Calculations on HBr phase III (+1.2% (001) biaxial strain) with HSE06@PBE yield a computed smallest direct gap of 5.908 eV.
With HSE06, we obtain for Ga5NPAs3 (space group Imm2) a computed smallest direct gap of 0.925 eV.
With HSE06+D3, we obtain for ordered In0.125Ga0.875Se0.625S0.375 (space group P3m1) a computed smallest direct gap of 1.957 eV.
With r2SCAN-L, we obtain for CdGeTeO6 (space group P312) a computed smallest direct gap of 2.534 eV.
With HISS+SOC, we obtain for C4H5IN2O (space group P-1) (-1.5% (010) biaxial strain) a computed smallest direct gap of 5.434 eV.
With HSE06, we obtain for UH2O4 (space group Cmce) a computed smallest direct gap of 3.939 eV and a hole mass (harmonic mean over directions) of 1.416 m_e.
Calculations on C7H10O5 (space group P21) (2 GPa) with HSE06+D3(BJ) yield a computed smallest direct gap of 6.271 eV.
With GLLB-SC, we obtain for ordered Ga0.625Al0.375Te0.375Se0.625 (space group P3m1) (0.5 GPa) a computed smallest direct gap of 1.075 eV.
Calculations on chalcopyrite CdGeAs2 (2 GPa) with evGW@r2SCAN yield a computed smallest direct gap of 0.702 eV. Experimentally, CdGeAs2 (I-42d) at ambient pressure has a band gap of 0.57 eV.
With HSE06, we obtain for gahnite (ZnAl2O4) (under biaxial strain of +3.6% in the (111) plane, other dimensions fixed) a computed smallest direct gap of 5.136 eV, a hole mass (harmonic mean over directions) of 0.901 m_e, an energy relative to the unstrained cell of 36.97 meV/atom and a mean in-plane stress, positive in tension of 16.24 GPa.
With revTPSS, we obtain for bismuthinite (Bi2S3) (space group Pnma) (-2% [001] uniaxial strain) a computed smallest direct gap of 1.384 eV. As measured, Bi2S3 (Pnma) has a smallest direct gap of 1.7 eV (electrodeposited film).
Calculations on Zr2Pt3S3Se7 (space group P3m1) with HSE06+D3(BJ) (remark: doubtful: the smearing may have much effect on the result) yield a computed smallest direct gap of 0.957 eV.
Calculations on Sr2Hf2ZrO8 (space group C2/m) with GW (G0W0@r2SCAN) yield a computed smallest direct gap of 6.496 eV.
Calculations on In3Se2S (space group P3m1) (at 6 GPa) with rev-vdW-DF2 yield a computed smallest direct gap of 0.643 eV.
Calculations on CuGaSe2 (space group P42/m) with HSE06 yield a computed smallest direct gap of 3.526 eV and a median energy of the optical transitions of 6.848 eV. When CuGaSe2 (chalcopyrite, I-42d) is measured, the band gap is 1.68 eV.
With HSE06, we obtain for rhombohedral Ba2BiTaO6 (4 GPa) a computed smallest direct gap of 3.547 eV and a median energy of the optical transitions of 8.800 eV. Experiment gives Ba2BiTaO6 (R-3) a band gap of 3.2 eV (film, 40 nm, optical absorption).
Calculations on Pb7S5Se2 (space group R-3m) with PBEsol yield a computed smallest direct gap of 0.180 eV.
With PBEsol, we obtain for Mg2SiS4 (space group P-3m1) (+2% [11-20] uniaxial strain) a computed smallest direct gap of 2.175 eV.
With HSE06, we obtain for B6NSb5 (space group Pmm2) (remark: doubtful: the k-points may have missed a band edge, or a crossing of bands) a computed smallest direct gap of 0.153 eV.
Calculations on BaTiSe3 (space group P3m1) (shear strain of +4.5% between the [0001] and [11-20] directions) with GW (G0W0@PBEsol) yield a computed smallest direct gap of 1.347 eV. Experimentally, unstrained BaTiSe3 (P31c) has a band gap of 0.2 eV (lowest absorption edge in polarised infrared transmission).
With HSE06, we obtain for Sr3HfSnO7 (space group I4mm) a computed smallest direct gap of 5.090 eV.
Calculations on C16H6F4N2O2 (space group P21/c) (6 GPa) with HISS yield a computed smallest direct gap of 1.828 eV.
With rev-vdW-DF2, we obtain for Bi3InS2Te4 (space group R3m) (remark: doubtful: the gap is so narrow that the bands may be crossed or inverted) a computed smallest direct gap of 0.288 eV.
With r²SCAN, we obtain for orthorhombic-I ZrO2 (space group Pbca) (+1.6% biaxial strain in the (001) plane) a computed smallest direct gap of 4.271 eV. Experimentally, unstrained ZrO2 (monoclinic, P21/c) has a smallest direct gap of 5.3 eV (electron energy loss spectroscopy).